First-principles data

As measured, Li (Fm-3m) has a volume of 21.35 Å³/atom (diffraction). When face-centered cubic metallic lithium is calculated with DFT-r2SCAN, the volume is 21 Å³ per atom.
We ran DFT (LDA) on Cs2HF (P4/mmm) and found that its volume is 26 Å³ per atom.
Measurements on Rb (Im-3m) at ambient pressure find a volume of 87.10 Å³/atom (5 K, diffraction). When cubic rubidium (Im-3m, #229) (under an applied pressure of 1.5 GPa) is calculated with DFT-PBE, the volume is 62 Å³ per atom.
We ran DFT-PBE on trigonal Ag2H (P-3m1, #164) and found that its volume is 13 Å³ per atom.
We ran DFT-PBEsol on tetragonal CaRh2Ge2 (I4/mmm, #139) and found that its volume is 18 Å³ per atom.
In experiments on CdF2 (Fm-3m), the volume is 13.03 Å³/atom (diffraction). We ran WC on cubic cadmium(II) fluoride and found that its volume is 13 Å³ per atom.
We ran DFT-PBEsol on antiperovskite Ti3AlC and found that its volume is 14 Å³ per atom.
When D022 titanium trialuminide (I4/mmm, #139) (under an applied pressure of 9 GPa) is calculated with DFT-r2SCAN, the volume is 15 Å³ per atom.
In the lab, NaNCO (R3m) shows a volume of 13.93 Å³/atom (diffraction). We ran DFT-PBE on rhombohedral NaNCO (R3m, #160) and found that its volume is 15 Å³ per atom.
We ran DFT-PBE on tetragonal Zn2TeS (P-4m2, #115) and found that its volume is 25 Å³ per atom.
Experimentally, NbRh (P4/mmm) has a volume of 15.38 Å³/atom (diffraction). When tetragonal NbRh (P4/mmm, #123) is calculated with DFT-PBEsol, the volume is 15 Å³ per atom.
When tetragonal AlGaP2 (P-4m2, #115) is calculated with DFT-PBEsol, the volume is 20 Å³ per atom.